Simulation summary

orthorhombic BiNbO<sub>4</sub> [Cmc2<sub>1</sub>, #36] (-2% uniaxial strain along [100]) was studied in GGA-PBEsol, where its V/N equals 14 Å³/atom. Experiment gives unstrained BiNbO4 (P-1) a volume of 13.55 Å³/atom (diffraction).
trigonal Hf<sub>4</sub>NbS<sub>8</sub>Te<sub>2</sub> [P3m1, #156] (-1% uniaxial strain along [11-20]) was studied in r2SCAN+rVV10, where its mean transverse normal strain equals 0.189 %.
Within GGA-PBEsol, orthorhombic CdHgSSe [P222<sub>1</sub>, #17] is found to have a configurational energy (Pmm2 ordering taken as zero) of -0.003 meV/atom.
Within HSE06+BSE, tetragonal Sr<sub>2</sub>Cu<sub>2</sub>MgO<sub>2</sub>Se<sub>2</sub> [I4/mmm, #139] (at 16 GPa) is found to have an E<sub>b</sub> (lowest direct exciton) of 0.299 eV and a n at 589 nm including e–h interaction of 2.651.